MnSn2 (I4/mcm) by RPBE → formation enthalpy 0.03 eV/atom; vs experiment: formation enthalpy = -0.0947 eV/atom (tetragonal, 298 K)
GeIn2Na2S6 (Cc) by DFT-LDA → atomic volume 23.9 Å3/atom; vs experiment: volume = 25.07 Å³/atom (293 K, diffraction)
CCr2Ge MAX phase by SCAN → a-axis length 3.014 Å, lattice parameter c 12.031 Å; vs experiment: a = 2.961, c = 12.122 Å (Cr2AlC type)
Mo3Sb7 (Im-3m) by DFT (r2SCAN) → cohesive energy E_coh 3.45 eV/atom
LuNi2B2C (I4/mmm) by vdW-DF3-opt2 → longitudinal sound speed 5.88 km/s, transverse sound velocity vt 2.97 km/s, Debye temperature θD 447 K; vs experiment: Debye temperature = 360 K (calorimetric, specific heat)
α-FeP4 (P21/c) by RPBE → a-axis length 4.651 Å, cell parameter along the b axis 13.780 Å, lattice parameter c 7.069 Å, β angle 101.48 deg
copper metaborate B2CuO4 by PBE+D3 (remark: of the electrons alone, at long wavelengths) → refractive index 2.22, birefringence 0.189; vs experiment: refractive index = 1.75 (at 589 nm), size of the birefringence = 0.0031 (at 800 nm, 293 K, static birefringence at the 1.55 eV probe energy)
1T-S2Sn by RPBE (remark: it relaxed far from the starting structure) → low-frequency dielectric constant 10.9; vs experiment: static permittivity = 17.8 (in the basal plane, infrared reflectivity)